First-principles data

Within PBE, corundum-type Ti2O3 (space group R-3c, #167) (+2% biaxial strain in the (10-10) plane) is found to have a cell parameter along the c axis of 14.30 Å, a calculated density of 4.431 g cm⁻³, a ⟨dNN⟩ of 2.031 Å, a minimum first-shell coordination distance d_min of O of 2.029 Å, a maximum distance from O to its first-shell neighbors of 2.099 Å and a (10-10) out-of-plane strain of -1.855 %. In the lab, unstrained Ti2O3 (corundum type, R-3c) shows a = 5.148, c = 13.63 Å and a density of 4486 kg/m³.
Within PBEsol, CuCl (space group I41/amd, #141) (remark: doubtful) is found to have a cell parameter along the c axis of 8.836 Å.
ordered In0.2Ga0.8P0.6As0.4 (space group R3m, #160) (+1% biaxial strain in the (10-10) plane) was studied in PBEsol, where its cell parameter along the c axis equals 49.18 Å, its calculated density equals 4.709 g cm⁻³, its ⟨dNN⟩ equals 2.399 Å, its minimum first-shell coordination distance d_min of P equals 2.358 Å, its maximum distance from P to its first-shell neighbors equals 2.496 Å and its (10-10) out-of-plane strain equals -0.613 %.
Within PBE, ordered Cd0.5Zn0.5Se0.5Te0.5 (space group R3m, #160) (-2.4% biaxial strain in the (10-10) plane) is found to have a cell parameter along the c axis of 20.85 Å, a calculated density of 5.576 g cm⁻³, a ⟨dNN⟩ of 2.552 Å, a minimum first-shell coordination distance d_min of Se of 2.452 Å, a maximum distance from Se to its first-shell neighbors of 2.667 Å and a (10-10) out-of-plane strain of 2.150 %.
Within PBE, Ta2GaC MAX phase (space group P63/mmc) (remark: doubtful) is found to have a cell parameter along the c axis of 13.67 Å. In the lab, Ta2GaC (P63/mmc) shows a = 3.1, c = 13.57 Å (MAX phase).
Within PBE+D3(BJ), 2H ε-GaSe (+1.2% uniaxial strain along [11-20]) is found to have a cell parameter along the c axis of 15.80 Å, a calculated density of 5.025 g cm⁻³, a ⟨dNN⟩ of 2.460 Å, a minimum first-shell coordination distance d_min of Se of 2.476 Å, a maximum distance from Se to its first-shell neighbors of 2.485 Å and a mean transverse strain ε_trans of -0.290 %. Measurements on unstrained GaSe (P-6m2) find c = 15.95 Å (295 K). Measurements on unstrained GaSe (hexagonal, P63/mmc) find a density of 5.03 g/cm³.
Within PBE, RbAsF6 (space group R-3) (at 3 GPa) (remark: doubtful) is found to have a cell parameter along the c axis of 14.62 Å.
Within PBE, corundum-type In2O3 (space group R-3c) (-0.5% biaxial strain in the (10-10) plane) is found to have a cell parameter along the c axis of 14.69 Å, a calculated density of 6.982 g cm⁻³, a ⟨dNN⟩ of 2.152 Å, a minimum first-shell coordination distance d_min of In of 2.151 Å, a maximum distance from In to its first-shell neighbors of 2.293 Å and a (10-10) out-of-plane strain of 0.461 %. Experimentally, unstrained In2O3 (corundum type, R-3c) has a = 5.49, c = 14.52 Å. Experimentally, unstrained In2O3 (rhombohedral, R-3c) has a density of 7.31 g/cm³ (calculated from the unit cell).